Simulation summary

[DFT (r2SCAN)] Pt5Ge in C2/m: density = 18.93 g/cm³, energy above competing phases = 16 meV/atom, cohesive energy = 5.58 eV/atom, states at Fermi level = 0.67 per eV per atom
[DFT (r2SCAN)] BaHgGe2O6 in P2_1: calculated least direct gap = 2.31 eV
[DFT (r2SCAN)] GdScO3 in Cmcm: volume = 12.2 Å³/atom; vs expt.: GdScO3 (Pnma): volume 12.47 Å³/atom (diffraction)
[DFT (r2SCAN)] Sr2MgMn2P2O2 in P-3m1: formation energy = -1.56 eV/atom
[hybrid DFT (HSE06)] Zr4Sb2O13 in P1: calculated band gap = 3.78 eV
[DFT (r2SCAN)] In2RuO5 in P-3c1: density = 7.36 g/cm³, energy above competing phases = 109 meV/atom, cohesive energy = 4.66 eV/atom, states at Fermi level = 0.08 per eV per atom
[DFT (r2SCAN)] AgZn5C3 in P3: density = 6.48 g/cm³
[r2SCANh] BaCrRuH6 in Cc: calculated band gap = 1.75 eV
[DFT (r2SCAN)] WMo2N in C222_1: net magnetic moment = 0.00 μB/atom
[DFT (r2SCAN)] MnPdGe2 in P31m: density = 7.38 g/cm³, energy above competing phases = 55 meV/atom, cohesive energy = 4.02 eV/atom, states at Fermi level = 0.31 per eV per atom
[DFT (r2SCAN)] ilmenite sodium metaantimonate: volume = 13.0 Å³/atom; vs expt.: volume 12.92 Å³/atom (diffraction)
[DFT (r2SCAN)] MnCu2 in Pbcm: volume = 12.4 Å³/atom